Computed values

Within r2SCAN+rVV10, HfW2N2 (Immm) is found to have an average volume per atom of 11.9 Å3/atom. YV2Ga2 (I4/mmm) (at 15 GPa) was studied in HISS, where its average volume per atom equals 15.6 Å3/atom. Within HSE06, RuAl2 (Fddd) (+1.5% uniaxial strain along [010]) is found to have an average volume per atom of 13.8 Å3/atom. chalcopyrite AgAlS2 was studied in r²SCAN, where its average volume per atom equals 21.2 Å3/atom. Measurements on it find a volume of 20.80 Å³/atom (diffraction). Ba4SrTe5 (R-3m) was studied in HSE06, where its average volume per atom equals 42.4 Å3/atom. Within PBEsol, NaAlS2 (R3m) is found to have an average volume per atom of 18.0 Å3/atom. Within GFN1-xTB (tight binding), GaN (R3m) (-0.8% biaxial strain in the (0001) plane) is found to have an average volume per atom of 12.8 Å3/atom. As measured, unstrained GaN (P63mc) has a volume of 11.52 Å³/atom (diffraction). IrAgCu2 (P4/mmm) (at 10 GPa) was studied in HSE06, where its average volume per atom equals 13.1 Å3/atom. Within TM, Cs2RbIr3S6 (Cm) is found to have an average volume per atom of 21.8 Å3/atom. Ba2LaRuO6 (R-3) (+2% uniaxial strain along [11-20]) was studied in PBEsol (remark: not the ground state), where its average volume per atom equals 15.4 Å3/atom. Experiment gives unstrained Ba2LaRuO6 (P-1) a volume of 15.59 Å³/atom (diffraction). W3MoS4Te4 (P3m1) (-3% biaxial strain in the (0001) plane) was studied in LDA, where its average volume per atom equals 19.3 Å3/atom. Within PBEsol, MnCo2Sn3 (Cmmm) (+2% biaxial strain in the (100) plane) is found to have an average volume per atom of 17.5 Å3/atom. Rb5TlC2O6F2 (Pm) was studied in PBEsol, where its average volume per atom equals 18.5 Å3/atom. Within rev-vdW-DF2, Y2ZrP3 (I4/mmm) (-1% biaxial strain in the (001) plane) is found to have an average volume per atom of 20.5 Å3/atom. YAlO3 (P63cm) was studied in vdW-DF2, where its average volume per atom equals 12.4 Å3/atom. Experimentally, YAlO3 (P63/mmc) has a volume of 12.34 Å³/atom (diffraction). LuPO4 (P4/nbm) was studied in mBEEF, where its average volume per atom equals 10.4 Å3/atom. In the lab, LuPO4 (I41/amd) shows a volume of 11.44 Å³/atom (298 K, diffraction). Fe3Al2Pb (P-6m2) was studied in HSE06, where its average volume per atom equals 17.4 Å3/atom. Sn2Si3C4Ge (P3m1) was studied in HSE06, where its average volume per atom equals 14.4 Å3/atom. In4Se3 (R-3m) was studied in PET-MAD-S 1.6 (machine-learned potential), where its average volume per atom equals 26.2 Å3/atom. Mg3HgSe4 (P-43m) (+2.4% biaxial strain in the (111) plane) was studied in PBEsol, where its average volume per atom equals 27.5 Å3/atom. In3AlNSb3 (Amm2) was studied in HSE06, where its average volume per atom equals 27.9 Å3/atom. TiGaSb (P4/nmm) was studied in OFR2, where its average volume per atom equals 18.9 Å3/atom. Within PET-OMAD-S (machine-learned potential), Al6P5As (C222) is found to have an average volume per atom of 20.8 Å3/atom. Within HSE06, Ta2IrCo5 (Amm2) is found to have an average volume per atom of 12.2 Å3/atom.